WC-type vanadium nitride (P-6m2), (10-10)-oriented surface | r2SCAN | surface energy γ 3.5 J/m^2
tetragonal Li2Sc2TiGa2H4 (I4/mmm) | r2SCAN | calculated density 3.68 g/cm³ | formation energy with respect to competing phases 74 meV/atom | E_coh 3.34 eV atom⁻¹ | total DOS at the Fermi energy 0.32 per eV per atom
rhombohedral Cd4NiO5 (R-3m) | r²SCAN+U | spin-spiral energy gain over the lowest collinear state 0.5 meV per magnetic atom | spin rotation per unit length along the spiral propagation direction 283 ° per nm | pitch length of the magnetic spiral 13 Å | deviation from collinearity of the nearest mutually rotated spins in the spin spiral 88 degrees
rhombohedral Be3B6C2 (R-3c) | r2SCAN | net spin moment 0.0 μB/atom
CrNbRuSe6 (Cm) | r²SCAN+rVV10 (remark: the magnetic order is undecided) | net spin moment 0.0 μB/atom
trigonal ScWP2 (P3) | r²SCAN+rVV10 | volume per atom 17 Å3/atom
tetragonal PIO4 (I-4) | HSE06 | theoretical Eg (direct) 3.62 eV
orthorhombic AuSnO(BO3) (Cmcm) | r²SCAN+rVV10 | theoretical E_gap 0.0 eV
tetragonal CrVO4 (chromium vanadate) (P41) | r²SCAN+U | volume per atom 10 Å3/atom [experimental value: CrVO4 (Cmcm): volume = 11.38 Å³/atom (diffraction)]
trigonal CaCoCrWSe6 (P-31c) | r2SCAN (remark: the magnetic order is undecided) | largest local moment 2.74 μB | saturation magnetic polarisation Js 0.05 T | absolute value of the spin polarization at EF 100 % | energy by which FM order is favored over the best competing order -18 meV per magnetic atom
rhombohedral Ba2SbI (R-3m) | r2SCAN | B0 22 GPa
chalcopyrite copper iron selenide | r2SCAN | weight gain in the first step of sulfur uptake 23.1 %